La$_{2}$Ag$_{3}$Pd$_{3}$Al$_{4}$ (Amm2); MACE-MPA-0 (machine-learned potential) (remark: without LO-TO splitting); top optical phonon 323 cm⁻¹
marcasite-type RuSb$_{2}$, -1.2% biaxial strain in the (001) plane; PET-MAD-S 1.6+D3(BJ) (machine-learned potential) (remark: without LO-TO splitting); top optical phonon 257 cm⁻¹
SrCaTi$_{2}$O$_{6}$ (I$\bar{4}$2m); r2SCAN+D3(BJ)-ATM (remark: without LO-TO splitting); top optical phonon 838 cm⁻¹
ZrNBr, two-dimensional crystal; PET-OMat-S (machine-learned potential) (remark: without LO-TO splitting); top optical phonon 620 cm⁻¹
Ga$_{2}$AlSb$_{3}$ (Imm2), +2% uniaxial strain along [100]; MACE-MPA-0 (machine-learned potential) (remark: without LO-TO splitting); top optical phonon 278 cm⁻¹
Ge$_{4}$SSe$_{2}$Te (Pm), +2.25% biaxial strain in the (001) plane; rVV10 (remark: without LO-TO splitting); top optical phonon 276 cm⁻¹
orthorhombic tridymite (SiO2) (C2221); r2SCAN meta-GGA (remark: without LO-TO splitting); top optical phonon 1259 cm⁻¹ [experimental value: SiO2 (rutile (stishovite), P42/mnm): highest zone-centre phonon 967 cm⁻¹ (Raman scattering)]
FeRu (P4/mmm), +1% uniaxial strain along [100], other dimensions held; DFT (PBE) (remark: doubtful; without LO-TO splitting); top optical phonon 154 cm⁻¹
Fe$_{2}$PdNi (P3m1); PET-OMat-S (machine-learned potential) (remark: without LO-TO splitting); top optical phonon 284 cm⁻¹
wurtzite GaP; DFT-LDA (remark: without LO-TO splitting); top optical phonon 374 cm⁻¹ [experimental value: GaP (zinc blende, F-43m): highest zone-centre phonon 367.3 cm⁻¹ (300 K, Raman scattering)]
ordered Cd$_{0.2}$Zn$_{0.8}$S (I$\bar{4}$m2); Stillinger-Weber (force field) (remark: without LO-TO splitting); top optical phonon 465 cm⁻¹
SrHgPBr (Pmm2), -2% uniaxial strain along [001]; DFT (PBE) (remark: without LO-TO splitting); top optical phonon 328 cm⁻¹
ilmenite-type CaSnO$_{3}$, +0.5% uniaxial strain along [0001]; DFT (PBEsol) (remark: without LO-TO splitting); top optical phonon 599 cm⁻¹
NbMnCoAl (F$\bar{4}$3m); DFT-LDA (remark: without LO-TO splitting); top optical phonon 345 cm⁻¹
ZrS$_{2}$, two-dimensional crystal, -0.75% uniaxial strain along a shortest lattice vector; PET-OMAD-S+D3(BJ) (machine-learned potential) (remark: without LO-TO splitting); top optical phonon 345 cm⁻¹
ordered Ge$_{0.25}$Si$_{0.75}$ (Fmm2), -1% uniaxial strain along [001]; SevenNet-l3i5 (machine-learned potential) (remark: without LO-TO splitting); top optical phonon 431 cm⁻¹ [experimental value: Ge0.25Si0.75 (diamond-type random alloy, Fd-3m): highest zone-centre phonon 502 cm⁻¹ (film, 300 K, Raman scattering)]